Simulation summary

SevenNet-0 (machine-learned potential) gives InGa3As2Sb2 (Pm) a lowest optical-branch frequency at the BZ center (negative for an imaginary mode) of 42.53 cm⁻¹. PW91 gives Ni (Fm-3m) a near-Fermi-level density of states (DOS, window half-width ≈ 0.2 eV) of 1.595 states/eV per atom, an average Fermi velocity of 2.915 10⁵ m/s, an electron spin polarization in an energy window around E_F of -78.67 % and a largest local magnetic moment (spin contribution) of 0.642 μ_B. Experimentally, it has an ordered moment of 0.6 μB (for Ni, reduced to saturation at 0 K).